compound; space group; system; theory; remark; result; expt.
Y2ScNiCu2Al3; Amm2; -; DFT (PBEsol); -; density of states within about 0.4 eV of the Fermi level 0.725 states/eV per atom; -
Cd₅S₂SeTe₂; Cm; -; DD-RSH-CAM; -; "computed widest gap near the Fermi level 1.344 eV; computed gap between filled and empty levels 1.344 eV"; -
dimagnesium silicate; P-3m1; -; DD-r²SCANH; -; "computed widest gap near the Fermi level 8.980 eV; computed gap between filled and empty levels 8.980 eV"; Mg2SiO4 (forsterite, Pnma): band gap 8.7 eV (300 K, normal-incidence specular reflectance)
TaMnRh₆; P4/mmm; -; DFT (PBEsol); -; "density of states within about 0.4 eV of the Fermi level 0.930 states/eV per atom; spin polarisation near the Fermi level 24.99 %; largest spin moment on one atom 3.133 μB"; -
CsAgF₃; I4/mcm; -; r2SCAN meta-GGA; doubtful; lattice constant a 6.327 Å; a = 6.489, c = 8.52 Å (diffraction)
barium magnesium tetrafluoride; Cmc2₁; Cu(Mg) center, sublattice concentration 1/4; MS-PBEl; -; "net spin moment of the cell 1 μB; largest spin moment on one atom 0.783 μB"; -
Hf3Ti5C2N4; P1; -; HSE06 hybrid DFT; -; computed band gap 0.00 eV; -
Y₂PtAs₂; P6₃mc; -; r2SCAN meta-GGA; -; lowest optical phonon at the zone centre (negative if imaginary) 45.95 cm⁻¹; -
As2Te3; P-1; Si substituting for As, 1 in 18; r²SCAN+D3(BJ); -; computed gap between filled and empty levels 0.000 eV; -
Ru3GaAl2; Cmmm; (010) surface, 12.6 Å film; HSE03; -; computed band gap 0.00 eV; -
AuTlBr₄; C2/m; Ga(Tl) center, x_Ga = 20%; MN12-SX; -; "computed widest gap near the Fermi level 1.794 eV; computed gap between filled and empty levels 1.794 eV"; -
Ba₂Pd₆BSb; C2/m; neutral V(Ba) center, 30-atom simulation cell; r2SCAN meta-GGA; -; density of states within about 0.4 eV of the Fermi level 0.472 states/eV per atom; -
L12-ordered Fe₃Pt; -; Ge(Fe) center, sublattice concentration 1/24; r2SCAN meta-GGA; -; mean distance from the doped site to its 12 nearest neighbours 2.659 Å; -
AuCu₂SbS₄; I-42m; Cd(Au) center, sublattice concentration 1/4; r2SCAN meta-GGA; -; "lattice constant a 5.549 Å; lattice constant c 10.88 Å; mean distance from the doped site to its 4 nearest neighbours 2.550 Å; change in volume per atom 1.501 %"; -
MgPSe₃; -; Bi(Se) center in a sheet, sublattice concentration 1/24; DFT (PBEsol); -; computed gap between filled and empty levels 0.320 eV; -
Sr₂Zr₂Sb₂OF₂; I4/mmm; -; r2SCAN meta-GGA; -; volume 21.5 Å³/atom; -
Y₆RuI₁₀; P-1; neutral Oᵢ center, 34-atom simulation cell; r2SCAN meta-GGA; doubtful: the cells may be in different spin or electronic states, so their differences needn't come from the stated change; "computed widest gap near the Fermi level 0.660 eV; computed gap between filled and empty levels 0.247 eV"; -
LaTaO4; Cmc21; -; DD-r²SCANH; -; computed band gap 5.59 eV; -
Na3H2I; -; (100) film, about 9 Å thick (on the ordered crystal's own axes), with Rb for the outermost Na; HISS; -; ionization potential 4.51 eV; -
Cu3Au-type MnNi₃; -; Ir(Ni) center, sublattice concentration 1/24; DFT (PBEsol); -; "density of states within about 0.4 eV of the Fermi level 1.101 states/eV per atom; spin polarisation near the Fermi level 20.12 %; net spin moment of the cell 34.82 μB; largest spin moment on one atom 3.038 μB"; -
LaZnGa₃; P2₁/m; (001)-oriented surface, film thickness 5.7 Å; HISS; doubtful: it includes the strain energy of another functional's geometry; surface energy 0.65 J/m2; -
Li₂MnSnSe₄; I-4; -; DFT (PBEsol); -; largest spin moment on one atom 4.134 μB; -
HfTiGe; P-62m; -; DFT (PBEsol); without LO-TO splitting; highest zone-center phonon 320 cm-1; -
In₂Ga₂S₃Se₃; R3; -; N12; -; "elastic constant C11 102.5 GPa; elastic constant C12 72.46 GPa; elastic constant C13 32.29 GPa; elastic constant C33 92.28 GPa; elastic constant C44 3.25 GPa"; -
InAl5P2BiAs3; P1; -; MACE-MPA-0 (machine-learned potential); -; energy of mixing from InAl5P2Bi4 and InAl5P2As4 in the Cm structure 24.32 meV/atom; -
YH6Cu3O6Cl3; P-3m1; S substituting for Cl (14-fold site), 1 in 6; r²SCAN+D3(BJ); "not the ground state; doubtful: the run may have ended in a false, metastable or unconverged electronic or spin state"; "net spin moment of the cell 7 μB; largest spin moment on one atom 0.715 μB"; -
Sn₇Ge₂Si₇; P2; Bi(Sn) center (site 4 of 5), sublattice concentration 1/14; DFT (PBEsol); -; substitution energy 0.99 eV; -
OsTlOCl₄; -; N(O) center in a sheet, sublattice concentration 1/4; r2SCAN meta-GGA; -; work function 6.67 eV; -
SrCaGa₄; F-43m; -; r²SCAN+rVV10; -; density of states within about 0.4 eV of the Fermi level 0.423 states/eV per atom; -
Mg₂CdS₃; Fdd2; (010)-oriented surface, film thickness 6.0 Å; r2SCAN meta-GGA; -; ionization potential 6.30 eV; -
BaAu₂SnSb; I-4m2; -; HSE06 hybrid DFT; doubtful: it includes the strain energy of another functional's geometry; formation energy -0.57 eV/atom; -
WRh; P4/mmm; -; r²SCAN+rVV10; -; computed band gap 0.00 eV; WRh (phase not stated): band gap 0 eV (a metal, no gap)